Simulation summary

Calculations on Ti3Ni4Sb4 [I-42m] with r2SCAN meta-GGA yield a calculated smallest direct gap of 1.00 eV.
With HSE06 hybrid DFT, we obtain for Sr2SnO4 [Pbam] a calculated smallest direct gap of 4.21 eV. As measured, Sr2SnO4 (Cmce) has an optical gap of 4.6 eV (roughly, at an unstated temperature, by optical absorption).